1. NbSnS3Se in P3m1: PBE+D3(BJ) mean density of states in a window of roughly ±0.4 eV centred on EF 0.321 states/eV per atom
2. MnCo₃ in Pm-3m: PBEsol mean density of states in a window of roughly ±0.4 eV centred on EF 1.428 states/eV per atom, spin polarisation near the Fermi level 36.36 %, modulus of rigidity (Hill average) 167.9 GPa, E_Hill 387.9 GPa, highest spin magnetic moment among all atomic sites 2.076 μB, ΔE_mix vs. Fm-3m Mn and Fm-3m Co -1.803 meV atom⁻¹; vs observed: Co0.75Mn0.25 (alloy, Fm-3m): ordered moment 0.6 μB (for Co, average moment)
3. TiSi in Cmmm, Bi_Si, 1 in 16: PBEsol mean density of states in a window of roughly ±0.4 eV centred on EF 0.641 states/eV per atom
4. WNbS₂Se₂ in P-6m2, As_Se, 25% As: vdW-DF-C09 mean density of states in a window of roughly ±0.4 eV centred on EF 0.405 states/eV per atom